MnP-type ZrTe by r2SCAN-L → calculated band gap 0.00 eV
ordered Hf0.5Zr0.5NiAuSi2 in P-4m2, #115, m/n superlattice, m = 1, n = 1 by HSE → calculated band gap 0.00 eV
Ta4ReWCr2 in Pmm2, #25 by HISS+SOC → calculated band gap 0.00 eV
ordered GaTe0.5Se0.5, ultrathin sheet, bilayer, 180° twist, Se on top of Te by HSEsol → calculated band gap 1.67 eV
Mn2Cu5Ni5 in Pmm2, 1 + 1 superlattice by HSE (remark: not the ground state) → calculated band gap 0.00 eV
LaCl2I in P2_1/m, #11 by GGA-PBEsol → calculated band gap 2.72 eV
ScRh2NiB in P4/mmm, #123 by r²SCAN → calculated band gap 0.00 eV
RuBC in P2_1/m, #11, m/n superlattice, m = 2, n = 2 by AM05 → calculated band gap 0.00 eV
PdAuNiSn2 in P3m1 by GGA-PBEsol → calculated band gap 0.00 eV
SrMg3Ag2 in P6/mmm by HSE → calculated band gap 0.00 eV
HfTaW2Si2 in Fmm2 by HSE → calculated band gap 0.00 eV
CaCo2Ga2 in Fddd by WC → calculated band gap 0.00 eV
ordered Ag2In0.5Ga0.5 in Amm2, #38, m/n superlattice, m = 1, n = 1 by HSEsol → calculated band gap 0.00 eV
rocksalt ZnS by HSE → calculated band gap 0.72 eV [measured: ZnS (sphalerite, F-43m): band gap 3.6 eV]
MnPtNi6 in P4/mmm, #123, m/n superlattice, m = 2, n = 2 by DFT-LDA → calculated band gap 0.00 eV
Cu2Ni2InSb in Imm2, #44, m/n superlattice, m = 1, n = 1 by M06-SX → calculated band gap 0.00 eV
TiZnGa in P63/mmc by HSEsol → calculated band gap 0.00 eV
VMoNi4 in Pmmm, 1 + 1 superlattice by HSE → calculated band gap 0.00 eV
Ti3Te2Se in R32, #155 by revTPSS → calculated band gap 0.00 eV
PdNiIn2Bi in P3m1 by GGA-PBEsol → calculated band gap 0.00 eV
AgPtB in P-3m1, #164, m/n superlattice, m = 4, n = 4 by HISS → calculated band gap 0.00 eV
ordered Sc2MnFeSi1.5Ge0.5 in Pm, #6, m/n superlattice, m = 2, n = 2 by HSEsol → calculated band gap 0.00 eV
greenockite (CdS) by HSE → calculated band gap 2.23 eV [measured: band gap 2.58 eV (at 1.3 K)]
Hf2CdC in Cmcm, #63 by SOGGA → calculated band gap 0.00 eV